DFT results

Formula & Space group & Method & Theoretical energy band gap [eV] & expt. \\
\hline
HfLiSe$_3$Tl & Cmcm, No. 63 & HSE06 & 1.82 & - \\
AlBaF$_6$Li & P$\bar{3}$1c, No. 163 & r2SCAN & 7.93 & - \\
FeIr$_2$Mn & I4/mmm, No. 139 & r2SCAN & 0.00 & - \\
ThNi9Si4 & Ima2 & r2SCAN & 0.00 & - \\
As$_2$KLaLi$_2$ & P$\bar{3}$m1, No. 164 & HSE06 & 1.46 & - \\
LiO$_4$Rb$_4$Y & I222, No. 23 & r2SCAN & 3.36 & - \\
cotunnite (plumbous chloride) & - & HSEsol & 4.70 & band gap 4.86 eV (probably a direct gap, at an unstated temperature, from optical spectra, on microcrystals embedded in NaCl) \\
Sr2CaMgSn2 & Pmc21 & HSE06 & 0.37 & - \\
Fe$_2$Ni$_3$O$_{12}$Te$_2$ & R3, No. 146 & r2SCAN & 0.95 & - \\
NpOsPt & R3m, No. 160 & PBE & 0.00 & - \\
LaRuSi & P4/nmm & r2SCAN & 0.00 & - \\
Cu$_2$HfK$_2$Se$_4$ & C2/m, No. 12 & r2SCAN & 0.10 & - \\